{"formula": "VY2PO8", "sg": "I-4m2, No. 119", "xc": "G0W0+BSE", "binding energy of the lowest direct exciton [eV]": 1.270, "energy of the lowest bright exciton [eV]": 4.830, "refractive index at 589 nm with excitons": 1.871}
{"formula": "gamma''-Ni3Nb", "sg": "I4/mmm, No. 139", "xc": "HISS", "calculated band gap [eV]": 0.00}
{"formula": "Zr2Fe", "sg": "Cmcm", "xc": "HSE12s", "remark": "doubtful: it relaxed to a cell whose proportions differ from the given one's by over 8%", "density of states within about 0.2 eV of the Fermi level [states/eV per atom]": 0.636, "spin polarisation near the Fermi level [%]": 13.36, "largest spin moment on one atom [μB]": 3.515}
{"formula": "L12 SnPt3", "case": "(001) plane strained biaxially by -2%", "xc": "HSE", "calculated band gap [eV]": 0.00}
{"formula": "Mg3S2Se", "sg": "R3m", "xc": "WC", "calculated band gap [eV]": 2.67}
{"formula": "cadmium metagermanate", "sg": "R-3c, No. 167", "xc": "r²SCAN", "energy of formation [eV per atom]": -1.59}
{"formula": "beryllium zinc sulfide BeZnS2", "sg": "R3m, No. 160", "case": "(0001) plane strained biaxially by -0.8%", "xc": "MACE-MPA-0 (machine-learned potential)", "energy relative to the unstrained cell [meV/atom]": 1.142, "mean in-plane stress, positive in tension [GPa]": -1.337}
{"formula": "ordered Sr0.25Ca0.75O2", "sg": "P2, No. 3", "xc": "r²SCAN", "hole mass (harmonic mean over directions) [m_e]": 1.510, "highest zone-centre vibration of the computed cell [cm⁻¹]": 890.4, "energy of mixing from SrO2 and CaO2 in the C2/c structure [meV/atom]": 12.11}
{"formula": "CrB-type niobium monoboride", "sg": "Cmcm, No. 63", "case": "(010) plane strained biaxially by +4.5%", "xc": "OFR2", "volume [Å³ per atom]": 12.1, "observed": "unstrained NbB (Cmcm): volume = 11.39 Å³/atom (diffraction)"}
{"formula": "Ba4CdTe5", "sg": "I4/mmm", "case": "on the lattice of Ba4SrTe5", "xc": "r²SCAN", "lowest optical phonon at the zone centre (negative if imaginary) [cm⁻¹]": -86.17}
{"formula": "kesterite-type CZTSe", "xc": "B3PW91", "calculated smallest direct gap [eV]": 1.018, "observed": "band gap = 1.0 eV (kesterite, approximate value)"}
{"formula": "HfTiMoZn", "sg": "F-43m", "xc": "GGA-PBEsol", "elastic Debye temperature [K]": 260.2}
{"formula": "intermetallic ScInGaAl", "sg": "Pmmm, No. 47", "xc": "r²SCAN", "density [g/cm³]": 5.659, "mean distance to the nearest neighbour [Å]": 2.964, "lattice constant a [Å]": 4.172, "lattice constant b [Å]": 4.212, "lattice constant c [Å]": 4.283, "mean distance from the In site to its 12 nearest neighbours [Å]": 2.986}
{"formula": "La4O2Te3S", "sg": "Cm", "xc": "GGA-PBEsol", "mean electron mass [electron masses]": 0.55}
{"formula": "tantala", "sg": "Cmmm, No. 65", "xc": "HSE", "calculated band gap [eV]": 3.63, "observed": "Ta2O5 (phase not stated): band gap = 4.0 eV"}
{"formula": "intermetallic Zr2TaSn", "sg": "Cmcm, No. 63", "xc": "GGA-PBEsol", "bulk modulus [GPa]": 131}